Computed values

Sr-Pt-In compound SrPt2In3 (space group #63) / hybrid DFT (HSE06) (remark: doubtful: it includes the strain energy of another functional's geometry) / heat of formation: -0.7 eV per atom
rhodium nickel germanide (Rh2NiGe) (space group #225) / vdW-DF-C09 / net spin moment: 0.2 μ_B/atom; vs experiment: saturation moment per atom = 0.1425 μB (4.2 K, magnetization)
Ba4N2HBr (space group #166), neutral hydrogen vacancy (VH), 32-atom cell, chemical potentials of the pure elements / r2SCAN+D3(BJ)-ATM / ΔE_f: 1.1 eV
NiAg3In6 (space group P3m1) / DFT (r2SCAN) / a-axis length: 4.692 Å / cell length c: 11.20 Å
HfZrGe2 (space group R-3m), neutral Hf vacancy, 52-atom cell, from the pure elements / SCAN+rVV10 (remark: doubtful: it includes the strain energy of another functional's geometry) / ΔE_f: 4.3 eV
orthorhombic MgSiN2 (space group Pna21), Se substituting for N (site 2 of 2), 12.5% Se / WC / computed widest band gap in the vicinity of the Fermi level: 1.877 eV / computed energy separation between the highest filled and lowest empty states: 0.000 eV; vs experiment: undoped MgSiN2 (Pna21): band gap = 5.6 eV (X-ray emission and absorption)
Cr7Co (space group P4/mmm), middle pair / mBEEF (remark: doubtful) / mean density of states in a window of roughly ±0.4 eV centred on E_F: 0.534 states/eV per atom / spin polarization ratio near the Fermi energy: 68.20 % / cell spin magnetic moment: 6.646 μB / largest on-site spin moment: 2.866 μB
rubidium vanadium fluoride (Rb2VF4) (space group #139), substitutional barium on the rubidium site (Ba_{Rb}), 1/8 substitution / DFT (r2SCAN) / substitution energy E_sub: 0.9 eV
Ag2CdSiS4 (space group Pmn21) / AM05 / computed widest band gap in the vicinity of the Fermi level: 1.078 eV / computed energy separation between the highest filled and lowest empty states: 1.078 eV; vs experiment: band gap = 2.56 eV (powder, diffuse reflectance)
tantalum vanadium silicide (TaV2Si6) (space group #21), (001) slab, slab thickness = 19.2 Å / OFR2 (remark: doubtful: it includes the strain energy of another functional's geometry) / surface energy per unit area: 2.3 J m-2
lithium calcium germanide (Li2CaGe) (space group #225), (110) slab, slab thickness = 11.6 Å / DFT (PBEsol) / surface energy per unit area: 0.8 J m-2
EuIn2Ir4Ge4 (space group I-42m) / DFT (r2SCAN) / volume per atom: 19 Å³ per atom
ordered Mg0.25Hg0.25Zn0.5Te (space group #156) / DFT-LDA (remark: doubtful: the gap is so narrow that the bands may be inverted) / effective mass of electrons: 0.04 m_e
Na2LaSbTe4 (space group P2/m) / hybrid DFT (HSE06) / computed band gap E_g: 1.3 eV
chromium iron antimonide (CrFe3Sb4) (space group #164), (10-10) slab, slab thickness = 10.2 Å / DFT (PBEsol) / vacuum work function: 4.6 eV
ZrV4Ru5 (space group P4/mmm), (110) surface, 8.4 Å film / r2SCAN+D3(BJ) / mean density of states in a window of roughly ±0.2 eV centred on E_F: 0.850 states/eV per atom
yttrium indium selenide (YInSe3) (space group #156), freestanding sheet, thickness of 2 layers / mTASK (remark: doubtful) / vacuum work function: 7.4 eV
zincblende zinc polonide / SCAN0 / computed widest band gap in the vicinity of the Fermi level: 1.185 eV / computed energy separation between the highest filled and lowest empty states: 1.185 eV
CsCl-type potassium fluoride, (110) slab, slab thickness = 9.0 Å / hybrid DFT (HSE06) / E_vac − E_VBM: 6.8 eV; vs experiment: KF (Fm-3m): ionisation energy = 10.44 eV (photoelectric threshold)
SrGa2Se2Te2 (space group #66), substitutional antimony on the selenium site (SbSe), 1/8 substitution / hybrid DFT (HSE06) / computed widest band gap in the vicinity of the Fermi level: 1.040 eV / computed energy separation between the highest filled and lowest empty states: 1.040 eV / cell spin magnetic moment: 1 μB / largest on-site spin moment: 0.327 μB
ordered Mo0.5W0.5SiGe (space group #65) / DFT (r2SCAN) / a-axis length: 4.627 Å / lattice parameter b: 8.002 Å / cell length c: 4.616 Å / mass density: 9.351 g/cc / mean nearest-neighbour (NN) spacing: 2.619 Å / average distance between Mo and its 10 nearest neighbours: 2.666 Å
lithium lanthanum arsenide (Li3LaAs2) (space group #164), (10-10) slab, slab thickness = 18.7 Å / DFT (PBEsol) / E_vac − E_VBM: 3.9 eV
ordered GaTe0.25Se0.25S0.5 (space group #6), freestanding sheet, thickness of 2 layers / r2SCAN+D3(BJ) (remark: doubtful) / E_vac − E_VBM: 5.3 eV
Ca-La compound Ca3La5 (space group #123), neutral calcium vacancy (VCa) (next to 12 Ca), cell size N_atoms = 32 / DFT (r2SCAN) / mean density of states in a window of roughly ±0.4 eV centred on E_F: 1.455 states/eV per atom